compound & space group & system & theory & remark & result & observed \\
\hline
P-phase NaNbO3 & - & based on the r2SCAN crystal structure & G0W0 and the Bethe-Salpeter equation, for the lowest exciton, which may be dark or indirect & - & theoretical optical gap 3.68 eV & band gap 3.4 eV (approximate typical value) \\
CsLu7Se11 & Cmce, no. 64 & geometry optimized at the r²SCAN+rVV10 level & r2SCAN0 & - & theoretical minimum direct energy gap 3.30 eV & - \\
Ta2NiS5 & Cmcm & - & rVV10 & - & formation energy -0.94 eV per atom & - \\
perovskite RbMnF3 & - & - & RPBE & - & a 4.391 Å & a = 4.23 Å (295 K, approximate value) \\
1T-ZrSe2 & - & - & revPBE+D3 & - & formation energy -1.35 eV per atom & - \\
DyAs & Fm-3m, no. 225 & - & GGA-PBEsol & 4f levels left out & theoretical bandgap energy 0.00 eV & - \\
CeRhIn5 & P4/mmm, no. 123 & - & r2SCAN+rVV10 & - & cohesive energy per atom 3.91 eV per atom & - \\
C40 NbSi2 & P6222, no. 180 & - & B3LYP & - & V/N 15.0 A^3/atom & volume 14.60 Å³/atom (diffraction) \\
CsCl-type TmAu & Pm-3m, no. 221 & - & BEEF-vdW & - & formation energy -0.85 eV per atom & - \\
Hg3AsS4Cl & P63mc, no. 186 & - & vdW-DF2 & - & theoretical minimum direct energy gap 1.38 eV & - \\
ilmenite-type CoTiO3 & - & - & GGA-PBEsol & - & formation energy -2.14 eV per atom & formation enthalpy -1208 kJ/mol (298 K, Kubaschewski's thermochemical tables) \\
BaGa2Si2O8 & C2/c, no. 15 & - & GGA-PBEsol & - & V/N 14.7 A^3/atom & volume 14.71 Å³/atom (diffraction) \\